| Crystal | Symmetry | Case | experiment | Method | Remark | Result |
|---|---|---|---|---|---|---|
| Ga2PAs | Pm | -1.2% biaxial strain in the (010) plane | - | DFT-LDA | - | longest distance from P to its first shell of neighbours 2.361 Å; strain normal to the (010) plane 0.706 % |
| NbV | Cmmm, #65 | strained +0.75% in shear between [100] and [001] | - | DFT (PBE) | - | density of states within about 0.2 eV of the Fermi level 1.604 states/eV per atom; mean Fermi velocity 3.991 10⁵ m/s; energy relative to the unstrained cell 0.002 meV/atom; shear stress 0.018 GPa |
| MgCrPBr | Pmm2 | - | - | PET-OMat-S (machine-learned potential) | - | volume 26.0 Å³ per atom |
| PtPdSi | Pm, #6 | +2.25% (001) biaxial strain | - | DFT-LDA | - | theoretical band gap 0.00 eV |
| Ta2CrV2N5 | P3m1, #156 | +0.5% [0001] uniaxial strain | - | CHGNet 0.3.0 (machine-learned potential) | - | volume 9.6 Å³ per atom |
| SrCaTa2O6 | I-42m, #121 | lattice parameters set to SrCaRu2O6 values | - | DFT (PBE) | - | theoretical band gap 0.00 eV |
| Ga2PSb | R3m | - | - | DFT (PBEsol) | - | density 5.019 g/cm³; mean distance to the nearest neighbour 2.431 Å; lattice constant a 4.083 Å; lattice constant c 20.09 Å; mean distance from the Ga site to its 4 nearest neighbours 2.507 Å |
| dhcp aluminium | - | - | - | DFT (PBE) | - | lowest optical phonon at the zone centre (negative if imaginary) 80.21 cm⁻¹ |
| triclinic bismuth orthoniobate | - | - | - | DFT (PBEsol) | - | formation energy -2.18 eV per atom |
| aluminium nitride (AlN) | - | - | band gap 5.9 eV | PBE0@PBE | - | theoretical smallest direct gap 6.172 eV |
| GeSi2C2Sn | Imm2, #44 | - | - | TPSS | doubtful: it includes the strain energy of another functional's geometry | formation energy 0.13 eV per atom |
| rock salt germanium monoselenide | - | - | GeSe (Pnma): formation enthalpy -50.3 kJ/mol (298.15 K, fluorine combustion calorimetry) | DFT (PBE) | - | formation energy -0.22 eV per atom |
| ordered In0.5Ga0.5S | R3m, #160 | - | - | PBE+D3(BJ) | - | mean electron effective mass 0.16 electron masses |
| Gd2Mn3Ru | Ama2 | - | - | PBE+U | - | lattice constant a 8.918 Å; lattice constant b 9.412 Å; lattice constant c 5.157 Å |
| Be12Cr | I4/mmm, #139 | - | band gap 0 eV (a metal, no gap) | WC | - | theoretical band gap 0.00 eV |
| titanium monosilicide (TiSi) | Cmmm, #65 | uniaxial strain ∥ [001]: +1.5%, transverse dimensions constant | unstrained TiSi (Pnma): band gap 0 eV (metallic, no gap) | rSCAN | - | theoretical band gap 0.00 eV |
| ordered Hg0.5Zn0.5S | P3m1, #156 | -1.6% (0001) biaxial strain | - | DFT-LDA | - | volume 21.2 Å³ per atom |
| 4H-SiC | P63mc | started as P63mc (form 1) | formation enthalpy -66.6 kJ/mol (4H) | DFT (PBEsol) | - | formation energy -0.27 eV per atom |
| In2AuSb | F-43m, #216 | - | - | DFT (r2SCAN) | - | density 9.315 g/cm³; mean distance to the nearest neighbour 3.166 Å; lattice constant a 7.313 Å; mean distance from the In site to its 8 nearest neighbours 3.166 Å |
| ordered CdS0.75Te0.25 | P3m1, #156 | -2.4% (0001) biaxial strain | - | DFT (r2SCAN) | doubtful: the gap is so narrow that the bands may be crossed or inverted | theoretical smallest direct gap 0.106 eV |
| TaWC2 | R-3m, #166 | - | - | DFT (PBEsol) | - | density of states within about 0.2 eV of the Fermi level 0.382 states/eV per atom; mean Fermi velocity 7.318 10⁵ m/s |
| Si4C | C2/m, #12 | - | - | DFT (PBEsol) | - | density of states within about 0.2 eV of the Fermi level 0.089 states/eV per atom |
| CaFCl | P6_3/mmc, #194 | - | - | DFT (PBE) | - | mean electron effective mass 0.56 electron masses |
| FeCuHgAl | P4mm, #99 | at 8 GPa | - | DFT (PBE) | - | lattice constant a 2.908 Å; lattice constant c 6.590 Å; density 10.34 g/cm³; mean distance to the nearest neighbour 2.572 Å; mean distance from the Hg site to its 12 nearest neighbours 2.818 Å |
| YNi2Si2 | I4/mmm, #139 | uniaxial strain ∥ [001]: +2%, transverse dimensions constant | - | DFT (PBEsol) | - | density of states within about 0.2 eV of the Fermi level 0.660 states/eV per atom; energy relative to the unstrained cell 4.416 meV/atom; uniaxial stress, positive in tension 4.495 GPa |
| Ni3Pd3Sn2 | Pmm2, #25 | - | - | MACE-MPA-0 (machine-learned potential) | - | lowest optical phonon at the zone centre (negative if imaginary) 88.47 cm⁻¹ |
| cubic ScPb2TaO6 | Fm-3m, #225 | - | a = 8.136 Å (powder X-ray diffraction) | DFT (PBEsol) | - | lattice constant a 8.109 Å; density 9.171 g/cm³; mean distance to the nearest neighbour 2.168 Å |
| ZrCo6Ge6 | P6/mmm, #191 | - | - | rev-vdW-DF2 | - | density of states within about 0.4 eV of the Fermi level 0.716 states/eV per atom |
| elemental gallium-I | - | - | - | DFT-LDA | - | lowest optical phonon at the zone centre (negative if imaginary) 60.18 cm⁻¹ |
| B20 CoSi | P213 | - | - | DFT (PBEsol) | - | volume 10.5 Å³ per atom |
| B2 nickel titanium | - | - | Young's modulus 83 GPa (austenite, approximate), C11 180 GPa (B2), C12 150 GPa (B2), C44 40 GPa (B2), Poisson's ratio 0.33 (austenite, typical value for wire); TiNi (phase not stated): shear modulus 27 GPa (parent (austenite) phase) | PET-OMat-S (machine-learned potential) | - | shear modulus (Hill average) 32.52 GPa; Young's modulus (Hill average) 91.15 GPa; elastic constant C11 178.3 GPa; elastic constant C12 142.0 GPa; elastic constant C44 48.00 GPa; Poisson's ratio (Hill average) 0.401 |
| Li2TaNbO6 | P4/mmm, #123 | - | - | DFT (PBEsol) | - | formation energy -2.58 eV per atom |